Computed values

## orthorhombic Pb3HgSeTe3 [Amm2]
PBEsol results
cell volume per atom: 31.8 A^3/atom

## tetragonal CdHgTe2 [P-4m2]
r²SCAN results
cell volume per atom: 35.4 A^3/atom

## trigonal LiNbO3
PET-OMat-S+D3(BJ) (machine-learned potential) results
cell volume per atom: 10.7 A^3/atom
lab value: volume = 10.63 Å³/atom (293 K, diffraction)

## rhombohedral RbLaO2 [R-3m]
CHGNet 0.3.0 (machine-learned potential) results
cell volume per atom: 20.3 A^3/atom
lab value: volume = 19.82 Å³/atom (diffraction)

## orthorhombic Al5P4As [Imm2]
PET-OMAD-S (machine-learned potential) results
cell volume per atom: 20.9 A^3/atom

## orthorhombic PdNiGaAs [Pmn21]
r²SCAN results
cell volume per atom: 14.9 A^3/atom

## triclinic Ni4Bi3AsP4 [P1]
PET-OMat-S (machine-learned potential) results
cell volume per atom: 17.6 A^3/atom

## monoclinic KTlAg6Se4 [Cm]
MACE-MPA-0 (machine-learned potential) results
cell volume per atom: 25.1 A^3/atom

## monoclinic ScGaAl2N4 [Pm]
LDA results
cell volume per atom: 11.3 A^3/atom

## TiTe2 [C2/m]
LDA results
cell volume per atom: 25.4 A^3/atom
lab value: TiTe2 (P-3m1): volume = 26.76 Å³/atom (diffraction)

## Ga4BAs5 [R3m]
GFN1-xTB (tight binding) results
cell volume per atom: 22.1 A^3/atom

## monoclinic In2GaTe2S2 [Pm]
PBE results
cell volume per atom: 30.5 A^3/atom